Ti2AlC MAX phase in P63/mmc; r2SCAN+D4; second-order elastic constant C33 298 GPa; second-order elastic constant C44 121 GPa; second-order elastic constant C66 131 GPa
YAP (AlO3Y); BEEF-vdW; second-order elastic constant C33 359 GPa; second-order elastic constant C44 133 GPa; second-order elastic constant C66 155 GPa
periclase (MgO); PBE+D3; second-order elastic constant C33 302 GPa; second-order elastic constant C44 146 GPa; second-order elastic constant C66 146 GPa; vs measured: C44 = 155 GPa (periclase, single crystal, 298 K, adiabatic)
BaB6 in Pm-3m; DFT-PBE; second-order elastic constant C33 383 GPa; second-order elastic constant C44 105 GPa; second-order elastic constant C66 105 GPa
matlockite-type ClFSr; revPBE+D3; second-order elastic constant C33 74.0 GPa; second-order elastic constant C44 25.7 GPa; second-order elastic constant C66 29.0 GPa; vs measured: C33 = 76.8 GPa (ultrasonic and Brillouin scattering), C44 = 28.7 GPa (ultrasonic and Brillouin scattering), C66 = 31.5 GPa (ultrasonic and Brillouin scattering)
scheelite GeO4Zr; vdW-DF2; second-order elastic constant C33 246 GPa; second-order elastic constant C44 63.1 GPa; second-order elastic constant C66 97.5 GPa
NaCl-type BaO; MS2; second-order elastic constant C33 128 GPa; second-order elastic constant C44 35.2 GPa; second-order elastic constant C66 35.2 GPa; vs measured: C44 = 34 GPa (single crystal, single-crystal ultrasonics)
rock-salt LiBr in Fm-3m; DFT-r2SCAN; second-order elastic constant C33 51.6 GPa; second-order elastic constant C44 22.4 GPa; second-order elastic constant C66 22.4 GPa; vs measured: C44 = 19.1 GPa (rock salt, single crystal)
C15 Laves phase TaV2; DFT-PBE; second-order elastic constant C33 256 GPa; second-order elastic constant C44 29.3 GPa; second-order elastic constant C66 29.3 GPa
antifluorite Mg2Pb; SCAN; second-order elastic constant C33 76.1 GPa; second-order elastic constant C44 32.4 GPa; second-order elastic constant C66 32.4 GPa; vs measured: C44 = 30.9 GPa
tetragonal InSe2Tl in I4/mcm; r2SCAN+D3; second-order elastic constant C33 84.3 GPa; second-order elastic constant C44 13.7 GPa; second-order elastic constant C66 12.7 GPa; vs measured: C33 = 83.54 GPa (single crystal, ultrasonic pulse-echo overlap), C44 = 11.88 GPa (single crystal, ultrasonic pulse-echo overlap), C66 = 11.24 GPa (single crystal, ultrasonic pulse-echo overlap)
CInTi2 in P63/mmc; PBE+D3; second-order elastic constant C33 270 GPa; second-order elastic constant C44 96.6 GPa; second-order elastic constant C66 117 GPa
BaF4Zn in Cmc21; DFT-HSE06; second-order elastic constant C33 83.5 GPa; second-order elastic constant C44 18.4 GPa; second-order elastic constant C66 27.6 GPa
omega-B2W; PBE+D3; second-order elastic constant C33 710 GPa; second-order elastic constant C44 243 GPa; second-order elastic constant C66 234 GPa
rock-salt SbY in Fm-3m; DFT-r2SCAN; second-order elastic constant C33 153 GPa; second-order elastic constant C44 28.6 GPa; second-order elastic constant C66 28.6 GPa
β1-Ni3Si; revPBE; second-order elastic constant C33 296 GPa; second-order elastic constant C44 126 GPa; second-order elastic constant C66 126 GPa